Simulation summary

At the rev-vdW-DF2 level, Hf1 O2 in Pca2<sub>1</sub>, orthorhombic (uniaxially strained by -1.6% along [010]) shows a volume of 10.9 Å³/atom. Measurements on unstrained Hf1 O2 (P21/c) find a volume of 11.53 Å³/atom (diffraction).

At the PBE level, Ag1 Ni1 in P4/mmm, tetragonal shows a volume of 14.3 Å³/atom.

At the RPBE level, Br2 Cl1 Cs1 Sc1 in P4/mmm, tetragonal (+1.5% equibiaxial strain in (110)) shows a volume of 34.5 Å³/atom.

At the LDA level, Al1 In1 P1 Sb1 in R3m, rhombohedral (-1% equibiaxial strain in (0001)) shows a volume of 26.1 Å³/atom.